rVV10+SOC predicts that RePt2SSe5 (space group P3m1) has an electronic density of states near the Fermi level (within about 0.2 eV) of 0.422 states/eV per atom, a maximum atom-resolved spin moment of 0.859 Bohr magnetons and a maximum on-site orbital magnetic moment (absolute value) of 0.223 Bohr magnetons.
PET-MAD-S 1.6 (machine-learned potential) predicts that HfW4Se10 (space group P-3m1) (remark: doubtful: it includes the strain energy of another functional's geometry) has a formation energy of -0.6 eV per atom.
vdW-DF-cx gives K2BaCd2Se4 (space group C2/m) a CBM effective mass of 0.23 m0.
HSE06 gives Sb2Ga2S5Se (space group C2) a volume of 27 Å³/atom.
PET-MAD-S 1.6 (machine-learned potential) gives CsBiF4 (space group C2) a volume of 20 Å³/atom.
vdW-DF-C09 gives La3AuN3 (space group P4/mmm) an electronic density of states near the Fermi level (within about 0.2 eV) of 0.268 states/eV per atom.
PBEsol predicts that Fe4N3 (space group I4/mmm) (spin-unpolarized) has a lattice parameter a of 3.852 Å, a lattice parameter c of 7.682 Å, a calculated density of 7.733 g cm⁻³ and an avg. NN distance r_NN of 1.925 Å.
MS2 gives InMnGaF6 (space group P312) a hole effective mass (harmonic mean over directions) of 2.796 m0 and a maximum atom-resolved spin moment of 4.496 Bohr magnetons.
HSE06 predicts that CrZrN2 (space group C2/m) (uud state) has a maximum atom-resolved spin moment of 2.583 Bohr magnetons.
r2SCAN+D3(BJ) predicts that C2H6N10O2 (space group P-1) (pressurized to 2 GPa) has a longest H–neighbour distance in the first coordination sphere of 1.060 Å and a volumetric change of -7.528 %.
HISS predicts that SrMnGa (space group P4/nmm) has a net spin moment of 1.3 μB/atom.
MACE-MPA-0 (machine-learned potential) predicts that ScAgZnAl (space group F-43m) (remark: without LO-TO splitting) has a highest Γ-point phonon frequency of 226 cm-1.
PBEsol gives Ta3Ni4 (space group I4/mmm) (uniaxial strain ∥ [100]: +2%) a volume of 14 Å³/atom.
optB88-vdW predicts that C6H5IN2 (space group P-1) (remark: doubtful) has a hole effective mass (harmonic mean over directions) of 3.325 m0.
LDA+U+SOC gives UO2Br (space group Cmcm) a maximum atom-resolved spin moment of 0.205 Bohr magnetons and a maximum on-site orbital magnetic moment (absolute value) of 0.404 Bohr magnetons.
In experiments on KTaO3 (Pm-3m), the smallest direct gap is 4.35 eV (single crystal, spectroscopic ellipsometry). r2SCAN gives KTaO3 (space group Cmmm) a calculated minimum vertical band gap of 3.328 eV.
EAM (force field) predicts that Mo2NiCuAl4 (space group Amm2) (remark: doubtful: it relaxed to a cell whose proportions differ from the given one's by over 8%) has a frequency of the lowest Γ-point optical mode (negative values denote imaginary frequencies) of 36.70 cm-1.
As measured, unstrained Ni (fcc, Fm-3m) has an ordered moment of 0.6 μB (for Ni, 0 K, neutron diffraction). OFR2 predicts that Ni (+1.5% biaxial (110) strain at constant perpendicular cell length) has an electronic density of states near the Fermi level (within about 0.2 eV) of 1.515 states/eV per atom, a mean Fermi speed of 2.973 10⁵ m/s, a spin polarisation of the electronic states near the Fermi level of -78.34 %, a maximum atom-resolved spin moment of 0.691 Bohr magnetons, an energy relative to the unstrained structure of 7.029 meV atom⁻¹ and an average in-plane stress (tensile positive) of 7.444 GPa.
PBEsol gives Ca3ScNSb2 (space group Immm) (uniaxial strain ∥ [010]: +1%) a volume of 24 Å³/atom.
PET-OMat-S (machine-learned potential) gives Hf2MnCo3 (space group R-3m) (-1% biaxial strain in the (0001) plane) a volume of 14 Å³/atom.
PBEsol predicts that Mg2AlSbN4 (space group Pmn21) (+1.5% uniaxial strain along [001]) has a calculated minimum vertical band gap of 1.596 eV.
PBEsol+D3(BJ) gives GePBr (space group P63mc) (remark: doubtful: it relaxed to a cell whose proportions differ from the given one's by over 8%) a volume of 21 Å³/atom.
HSE06 predicts that Ge2Bi2S5 (space group P-3m1) ((0001) plane strained biaxially by +1.2%) has a calculated minimum vertical band gap of 1.056 eV and a 50th-percentile optical transition energy of 3.211 eV.
HSE06 gives In4PSb3 (space group R3m) a calculated band gap of 0.0 eV.